First-principles data

Within PBEsol, Cu<sub>3</sub>TaTe<sub>2</sub>Se<sub>2</sub> (Cmm2) is found to have a V/N of 23.6 A^3/atom.
Within AM05, HfZrTiMoSi<sub>8</sub> (P2) is found to have a V/N of 14.6 A^3/atom.
Within PBE+D3(BJ), a nanosheet of SnCuO<sub>2</sub> (P4mm) (4-layer stack) is found to have a cleavage energy of 0.39 J m⁻².
The (110) surface of NbAs (I41md) (4.9 Å film) was studied in optB88-vdW (remark: doubtful: it includes the strain energy of another functional's geometry), where its surface energy γ equals 1.55 J m⁻².
Ge<sub>7</sub>C (P-43m) was studied in GFN1-xTB (tight binding), where its bulk modulus B equals 84 GPa.
A (010) slab of CoFe (Cmme) (8.1 Å thick) was studied in revPBE, where its calculated VBM–CBM gap equals 0.00 eV. Experimentally, bulk CoFe (phase not stated) has a band gap of 0 eV (metallic, no gap).
A (001) slab of η-AuSn<sub>4</sub> (Ccce) (13.1 Å thick) was studied in r2SCAN, where its vacuum work function equals 4.37 eV.
Within vdW-DF-C09, a neutral missing Li atom (site 2 of 2) in Li<sub>2</sub>TaNbO<sub>6</sub> (R3) (40-atom host supercell, chemical potentials taken from the elemental phases) (remark: doubtful: it includes the strain energy of another functional's geometry) is found to have a defect formation energy of 5.30 eV.
A (100) slab of MgZn<sub>2</sub>Te<sub>3</sub> (Imm2) (6.5 Å thick) was studied in WC, where its ionization energy equals 5.39 eV.
Within PBE, CdSiO<sub>3</sub> (cadmium metasilicate) (R32) is found to have a unit cell dimension a of 5.294 Å and a c-axis lattice parameter of 13.04 Å.
Within r2SCAN, a neutral Si antisite on the Sn site in Mg<sub>2</sub>SnSiN<sub>4</sub> (I-4) (32-atom host supercell, chemical potentials taken from the elemental phases) (remark: doubtful: it includes the strain energy of another functional's geometry) is found to have a defect formation energy of -2.59 eV.
Within PBE, Al6AsPN4 (Cm) is found to have a m<sub>e</sub>* of 0.37 m_0.
A nanosheet of Cu<sub>2</sub>SO<sub>4</sub> (cuprous sulfate) (Fddd) (2-layer stack) was studied in r²SCAN+D3(BJ), where its cleavage energy equals 0.58 J m⁻².
Within PBE, a neutral missing O atom (next to 3 Al and 1 Cd) in MgCdAl<sub>4</sub>O<sub>8</sub> (F-43m) (28 atoms/cell) is found to have an average outward relaxation of the first-neighbor shell around the defect of -0.107 Å and a largest atomic shift in the host crystal of 0.619 Å.
A neutral missing C atom in Nb<sub>4</sub>CN<sub>3</sub> (P-3m1) (32-atom host supercell, chemical potentials taken from the elemental phases) was studied in PBEsol, where its defect formation energy equals 1.68 eV.
Within LDA, a (010) slab of CdZnSb<sub>3</sub>I (Cc) (5.0 Å thick) is found to have a calculated VBM–CBM gap of 0.81 eV.
FeNbO<sub>4</sub> (iron orthoniobate) (Cmmm) was studied in revPBE (remark: not the ground state; doubtful), where its DOS within ~0.2 eV of E<sub>F</sub> equals 0.139 states/eV per atom and its spin polarization near E<sub>F</sub> equals -33.00 %.
A neutral niobium-on-tellurium antisite defect (next to 2 Nb and 1 W) in a sheet of WNbTe4 (36-atom cell, from the pure elements) was studied in PBEsol, where its defect formation energy equals 2.20 eV.
Al incorporated on the Nb sublattice in WNbO<sub>4</sub> (P-6m2) (1 of 4 replaced) was studied in PBE+D3(BJ), where its DOS within ~0.4 eV of E<sub>F</sub> equals 0.169 states/eV per atom.
Within PBE, a (100) slab of MnP-type ruthenium monophosphide (11.0 Å thick) is found to have a DOS within ~0.2 eV of E<sub>F</sub> of 0.707 states/eV per atom.
Within PBE, a (11-20) slab of VWCN (R3m) (6.1 Å thick) is found to have a surface energy γ of 2.04 J m⁻².
Within PBEsol, a (11-20) slab of ScAlN<sub>2</sub> (P3m1) (6.7 Å thick) is found to have a surface energy γ of 1.61 J m⁻².
Within PBE, Hf2CuAl3 (Cm) is found to have a DOS within ~0.2 eV of E<sub>F</sub> of 0.359 states/eV per atom.
The (110) surface of CoNiAl2 (P4/mmm) (8.2 Å film) was studied in PBE, where its surface energy γ equals 1.75 J m⁻².
TiGe2O6 (C2) was studied in PBEsol (remark: doubtful), where its direction-averaged hole mass m<sub>h</sub> (harmonic mean) equals 3.948 m_0.
Within LAK, a neutral missing Ta atom (next to 6 P) in Ta<sub>2</sub>Nb<sub>2</sub>AsP<sub>3</sub> (Cm) (24 atoms/cell) is found to have a largest on-site spin moment of 0.177 μB.
Na<sub>3</sub>P (sodium phosphide) (Immm) was studied in PET-MAD-S 1.6 (machine-learned potential), where its bulk modulus B equals 28 GPa. Experimentally, Na3P (hexagonal Na3As-type, P63/mmc) has a bulk modulus of 26.5 GPa (powder, 300 K, XRD pressure-volume data).
Within PBE, a neutral Mg vacancy (site 5 of 7) in Mg14ZnAl (Amm2) (32-atom cell, from the pure elements) (remark: doubtful) is found to have a defect formation energy of 0.80 eV.
A nanosheet of WMo<sub>2</sub>S<sub>6</sub> was studied in PBEsol, where its unit cell dimension a equals 5.444 Å and its thickness between the outermost atoms equals 3.122 Å.
Within PBEsol, PtFeCo<sub>6</sub> (Fm-3m) is found to have a net magnetization of 1.61 μ_B/atom.
Within PW91+U, a (111) film of Li2Te (about 11 Å thick, with Cu for the outermost Li) is found to have an electron affinity χ of 3.75 eV.
A (11-20) slab of TaNbC (P3m1) (7.8 Å thick) was studied in PBE, where its vacuum work function equals 3.50 eV.